First-principles data

zircon-type holmium vanadate was studied in DFT (r2SCAN), where its bulk over shear modulus equals 2.63, its longitudinal sound speed equals 6.13 km/s, its transverse sound speed equals 3.08 km/s, its mean sound speed equals 3.45 km/s, its Debye temperature equals 436 K and its minimum lattice thermal conductivity equals 1.2 W/(m K).

Ta4Co5As5 in I-4 was studied in DFT (r2SCAN), where its elastic constant (C16) equals -4.4 GPa.

GePd4Y in #51 was studied in DFT (r2SCAN), where its colour CIELAB (L*) equals 80, its colour CIELAB (a*) equals 1, its colour CIELAB (b*) equals 0.00 and its colour CIELAB (C*) equals 1.

Within r2SCAN+rVV10, Cr2GeTe6 in #162 is found to have an electrons per atom (filled shells, Cr 3d) of 4.9, a band centre from the Fermi level (filled shells, Cr 3d) of -1.99 eV, an electrons per atom (filled shells, Ge 4s) of 1.7, a band centre from the Fermi level (filled shells, Ge 4s) of -7.95 eV, an electrons per atom (filled shells, Ge 4p) of 2.4 and an electrons per atom (filled shells, Te 5s) of 1.8.

PbThCl6 in R-3 was studied in r2SCAN+rVV10, where its formation energy equals -2.1 eV per atom.

As measured, MnO2 (rutile, P42/mnm) has an ordered moment of 2.34 μB (for Mn, neutron scattering). Within r2SCAN+U+rVV10, MnO2 in R-3m is found to have a site moments (Mn) of 2.70 μB.

Within r2SCAN+rVV10, F8H2LiPd in #2 is found to have a field gradient Vzz (Li) of -0.088 ×10²¹ V/m², a field gradient's asymmetry (Li) of 0.75, a quadrupole coupling size (Li) of 0.085 MHz, a highest NQR line (Li) of 0.047 MHz, a field gradient Vzz (H) of 3.64 ×10²¹ V/m² and a field gradient's asymmetry (H) of 0.01.

AlAuC2Mn4 in #187 was studied in DFT (r2SCAN), where its field gradient Vzz (Al) equals -2.75 ×10²¹ V/m², its field gradient's asymmetry (Al) equals 0.00, its quadrupole coupling size (Al) equals 9.75 MHz, its highest NQR line (Al) equals 2.92 MHz, its field gradient Vzz (C) equals 0.40 ×10²¹ V/m² and its field gradient's asymmetry (C) equals 0.00.